compound  symmetry  case  method  remark  maximum zone-center phonon frequency (no LO-TO splitting) [cm^-1]  measured
Au2GeS3  No. 9  -  SevenNet-0 (machine-learned potential)  doubtful: it relaxed to a cell whose proportions differ from the given one's by over 8%; without LO-TO splitting  325  -
InSc5N6  No. 10  +2% uniaxial strain along [010], other dimensions held  MACE-MPA-0 (machine-learned potential)  without LO-TO splitting  611  -
WAs2 (tungsten diarsenide)  No. 139  -  MACE-MPA-0 (machine-learned potential)  without LO-TO splitting  193  -
In2CdSiO6  No. 187  -  SevenNet-l3i5 (machine-learned potential)  without LO-TO splitting  1014  -
Al3P2As  No. 44  -  PET-OMat-S (machine-learned potential)  without LO-TO splitting  424  -
PtPd2NiSi4  P4mm  -  MACE-MPA-0 (machine-learned potential)  without LO-TO splitting  359  -
AlGa2InO6  No. 146  +2.4% biaxial strain in the (0001) plane, other dimensions held  PBEsol  without LO-TO splitting  616  -
trigonal Te  P3121  +1% biaxial strain in the (0001) plane  PET-MAD-S 1.6 (machine-learned potential)  without LO-TO splitting  139  unstrained Te (crystalline tellurium, P3121): highest zone-centre phonon 142 cm⁻¹ (Raman scattering)